InAl2P3 (space group R3), v_P⁰ center (site 3 of 4), vs. pure elements, 48 atoms/cell / GGA-PBEsol / defect formation energy: 3.70 eV
V3Mo3Si2 (space group R32), (10-10) surface, t_film = 9.7 Å / HSE06 hybrid DFT / calculated band gap: 0.00 eV
Mg3ZnCd2Se3Te3 (space group Cm) / GGA-PBEsol / mean distance from Cd to its 4 nearest neighbours: 2.740 Å / mean distance from Zn to its 4 nearest neighbours: 2.569 Å
PdAuSnBi (space group P3m1), (11-20) surface, 4.3 Å film / BLYP / density of states within about 0.2 eV of the Fermi level: 0.526 states/eV per atom
HfTiMoPd (space group P4mm) / PET-OMAD-S (machine-learned potential) / energy of formation: -0.43 eV per atom
AgAlSeSO8 (space group Cm) / CAM-B3LYP (remark: doubtful: it includes the strain energy of another functional's geometry) / energy of mixing from AgAlSe2O8 and AgAlS2O8 in the C2/m structure: 8.244 meV/atom
MgGaAs (space group C2), (001) surface, t_film = 22.5 Å / GGA-PBEsol (remark: doubtful: the cells may differ in a second way, such as a distortion that only some of them made, so their differences needn't come from the stated change) / calculated band gap: 0.28 eV
CaNbO3 (space group R3c), (11-20) surface, t_film = 5.6 Å / HSE06 hybrid DFT / calculated band gap: 0.00 eV
ordered Sc2Te0.25Se0.75 (space group Amm2) / PET-OMat-S (machine-learned potential) / transverse speed of sound in a polycrystal: 2.959 km/s / elastic Debye temperature: 357.7 K
Ni3Zn4 (space group P6_3/m), v_Ni⁰ center, 28-atom cell, Ni-rich growth conditions / BEEF-vdW (remark: doubtful: it includes the strain energy of another functional's geometry) / defect formation energy: 0.82 eV
Sc2CF2 (space group P-3m1) / PET-MAD-S 1.6+D3(BJ) (machine-learned potential) / lowest optical phonon at the zone centre (negative if imaginary): 188.3 cm⁻¹
MnCo3 (space group R-3m), (0001) surface, t_film = 15.8 Å / r2SCAN meta-GGA (remark: doubtful: it includes the strain energy of another functional's geometry) / surface energy: 2.07 J/m²
MnAl4 (space group I4/m), (110) surface, 8.8 Å film / GGA-PBEsol / work function: 4.13 eV
L21 DyAu2In, (110) surface, t_film = 4.9 Å / r2SCAN meta-GGA / spin polarisation near the Fermi level: -55.31 % / largest spin moment on one atom: 4.497 μB
Zr2Nb3TaGe4 (space group Pm) / SevenNet-l3i5 (machine-learned potential) / volume: 17.9 Å³ per atom
Ba2Ag (space group I4/mmm), (100) surface, t_film = 12.2 Å / r2SCAN meta-GGA / density of states within about 0.2 eV of the Fermi level: 0.929 states/eV per atom
YAlN2 (space group Pna2_1), (100) surface, t_film = 11.9 Å / GGA-PBEsol / electron affinity: 1.69 eV
Heusler Co2MnGa (space group Fm-3m), Ru substituting for Mn, 1 in 8 / MACE-MPA-0 (machine-learned potential) / substitution energy: 1.36 eV
Nb2CSe2 (space group P-3m1), sheet, 2 layers / HSEsol / density of states within about 0.2 eV of the Fermi level: 0.170 states/eV per atom
Ca2LuSbO6 (space group R-3), (11-20) surface, 5.7 Å film / optPBE-vdW / calculated smallest direct gap: 2.211 eV
WSSe (space group Pnma), isolated sheet, 2 layers thick / HSE06+D3(BJ) / electron affinity: 3.58 eV
InTe (space group I4/mcm) / GGA-PBEsol / volume: 30.5 Å³ per atom [measured: InTe (Fm-3m): volume 29.22 Å³/atom (diffraction)]
hexagonal La2O3 (space group P-3m1), Eu_La center, 1 of 18 replaced / HSE06+SOC (remark: doubtful) / calculated widest gap near the Fermi level: 3.498 eV [measured: undoped La2O3 (P-3m1): band gap 5.5 eV]
Nb2C (space group P-3m1), (11-20) surface, t_film = 7.8 Å / DFT-LDA / calculated band gap: 0.00 eV [measured: bulk NbC0.5 (alloy, orthorhombic): band gap 0 eV (a metal, no gap)]
GdCu4In (space group F-43m), neutral Cu-on-In antisite, 24-atom cell, from the pure elements / r2SCAN meta-GGA / defect formation energy: 0.90 eV
HgZn2Se2Te (space group P3m1) / MACE-MPA-0 (machine-learned potential) / shear modulus (Hill average): 17.95 GPa / Young's modulus (Hill average): 47.58 GPa / elastic constant C11: 73.06 GPa / elastic constant C12: 32.14 GPa / elastic constant C13: 28.33 GPa / elastic constant C33: 85.08 GPa
C49 TiSi2 (space group Cmcm), (110) surface, t_film = 17.0 Å / r2SCAN meta-GGA / mean distance to the nearest neighbour: 2.471 Å / distance between the film's outermost nuclei: 15.93 Å / shortest distance between two atoms: 2.371 Å
Tl3In2I5 (space group C2/m), (100) surface, t_film = 14.0 Å / HSE06 hybrid DFT (remark: doubtful: the cells may differ in a second way, such as a distortion that only some of them made, so their differences needn't come from the stated change) / electron affinity: 3.07 eV
La2Ir2Ni (space group C2/m), Pt substituting for Ir, 1 in 12 / HSE06 hybrid DFT (remark: doubtful: it includes the strain energy of another functional's geometry) / substitution energy: -0.92 eV
stannite Cu2CdGeSe4 (space group I-42m), Nb_Cd center, 1 of 4 replaced / r2SCAN meta-GGA / lattice constant a: 5.791 Å / lattice constant c: 11.13 Å / mean distance from the doped site to its 4 nearest neighbours: 2.451 Å / change in volume per atom: 1.035 %
Ag2Cu3F8 (space group C2/m), (110) surface, t_film = 15.3 Å / PBEsol+U / largest spin moment on one atom: 0.759 μB
Ge2SnF8, Sn_Ge⁰ center in a sheet, supercell size: 33 atoms / vdW-DF2 (remark: doubtful) / electron affinity: 3.73 eV